compound & symmetry & case & experiment & functional & remark & result \\
\hline
CaYAl₈ & #65 & - & - & DFT (LDA) & - & atomic volume 19.5 Å3/atom \\
Hg₂TeS & #123 & fixed In₂TeS cell & - & PW91 & doubtful & D(E) averaged from about 0.2 eV below to about 0.2 eV above E_F 0.800 states/eV per atom; mean magnitude of the group velocity on the Fermi surface 4.386 10⁵ m/s \\
Sc₅AlIn₂N₈ & #3 & -0.75% (001) biaxial strain & - & DFT-PBE & - & direction-averaged hole mass m_h (harmonic mean) 0.521 m0 \\
InGaTe₃ & #194 & - & - & DFT-r2SCAN & - & enthalpy of formation -0.18 eV atom⁻¹ \\
Ti2AgZn & P4/mmm & - & - & DFT-PBEsol & - & crystallographic density D_x 7.162 g/cm3; average nearest-neighbour interatomic distance 2.748 angstrom; cell length a 2.812 angstrom; lattice parameter c 7.884 angstrom; mean distance between the silver site and the 14 closest atoms 3.010 angstrom \\
wurtzite ZnS & P63mc & +2.25% uniaxial strain along [0001], other dimensions held & - & Stillinger-Weber (force field) & - & energy relative to the unstrained structure 3.131 meV per atom; applied uniaxial stress (σ > 0 for tension) 2.218 GPa \\
Ti₂VCN₂ & #156 & - & - & DFT-PBEsol & doubtful: it includes the strain energy of another functional's geometry & enthalpy of formation -1.38 eV atom⁻¹ \\
cubic KNbO₃ & - & - & KNbO3 (P4mm): volume 12.98 Å³/atom (diffraction) & MACE-MPA-0 (machine-learned potential) & - & atomic volume 13.4 Å3/atom \\
L12 TaCo₃ & - & - & - & DFT-PBEsol & - & bulk modulus K 273 GPa \\
GeSnSSe & #160 & P = 8 GPa & - & DFT-PBE & doubtful: so small a gap may close between the k-points & calculated E_gap 0.03 eV \\
SnGe₃O₈ & #65 & uniaxial ε_[010] = +2.4%, ε_⊥ = 0 & - & revPBE+D3(BJ) & - & calculated E_gap 0.87 eV \\
Na4CuPdF8 & P-1 & - & - & DFT-r2SCAN & - & maximum distance from F to its first-shell neighbors 1.988 angstrom \\